DFT results

Calculations on orthorhombic Pt4ZnAu3 (No. 42) with SG4 yield a volume per atom of 15.5 Å³ per atom.
With DFT (r2SCAN), we obtain for Li2TlMnBr6 (P-1) a volume per atom of 30.0 Å³ per atom.
Calculations on tetragonal ZnCdSn2As4 (No. 82) with DFT-PBEsol yield a volume per atom of 26.4 Å³ per atom.
Calculations on monoclinic Co2AuAgSn4 (No. 12) with DFT-PBEsol yield a volume per atom of 19.0 Å³ per atom.
Calculations on orthorhombic Hf3ZnO (No. 63) with vdW-DF3-opt2 yield a volume per atom of 15.9 Å³ per atom.
With DFT-PBEsol, we obtain for monoclinic ScBi2S4Cl (No. 12) (remark: doubtful: it relaxed to a cell whose proportions differ from the given one's by over 8%) a volume per atom of 22.2 Å³ per atom.
Calculations on rhombohedral Pt3Te8 (No. 148) with MACE-MPA-0 (machine-learned potential) yield a volume per atom of 26.4 Å³ per atom.
With DFT (r2SCAN), we obtain for orthorhombic KNaPtAs2 (No. 63) a volume per atom of 24.6 Å³ per atom.
Calculations on LaO2 (Immm) with SevenNet-0+D3(BJ) (machine-learned potential) yield a volume per atom of 16.1 Å³ per atom.
With DFT (r2SCAN), we obtain for monoclinic ScInAlN3 (No. 15) a volume per atom of 10.8 Å³ per atom.
Calculations on triclinic Ta2NbB4 (No. 1) with hybrid DFT (HSE06) yield a volume per atom of 10.3 Å³ per atom.
With DFT-PBEsol, we obtain for monoclinic In2Al3P2As3 (No. 5) a volume per atom of 23.7 Å³ per atom.
With r²SCAN+rVV10, we obtain for triclinic MoOBr3Cl (No. 1) a volume per atom of 25.2 Å³ per atom.
With hybrid DFT (HSE06), we obtain for orthorhombic Pt4NiAl2Co3 (No. 38) a volume per atom of 13.6 Å³ per atom.
Calculations on triclinic NbSe2Cl2 (No. 2) with HSE06+D3 yield a volume per atom of 23.9 Å³ per atom. Measurements on it find a volume of 23.68 Å³/atom (diffraction).
With DFT-PBEsol, we obtain for Mo2N3 (Cm) a volume per atom of 10.6 Å³ per atom.
Calculations on TlCdInBr6 (P312) with PET-OMAD-S (machine-learned potential) yield a volume per atom of 33.7 Å³ per atom.
Calculations on AlBi2Se4 (Pbam) with SG4 yield a volume per atom of 24.7 Å³ per atom.
Calculations on monoclinic Li2AgAsSeS3 (No. 8) with DFT-PBEsol yield a volume per atom of 21.0 Å³ per atom.
Calculations on tetragonal Rh2Co3 (No. 139) with SevenNet-0 (machine-learned potential) yield a volume per atom of 12.2 Å³ per atom.
With DFT (r2SCAN), we obtain for tetragonal IrNiO4 (No. 109) (remark: doubtful) a volume per atom of 9.9 Å³ per atom.
Calculations on triclinic MnIr2Ni6 (No. 2) with MACE-MPA-0 (machine-learned potential) (remark: not the ground state) yield a volume per atom of 12.1 Å³ per atom.
With MEAM (force field), we obtain for tetragonal Cr8Co (No. 139) a volume per atom of 11.7 Å³ per atom.
With PET-OMAD-S+D3(BJ) (machine-learned potential), we obtain for monoclinic La8P8Se7S (No. 6) a volume per atom of 23.1 Å³ per atom.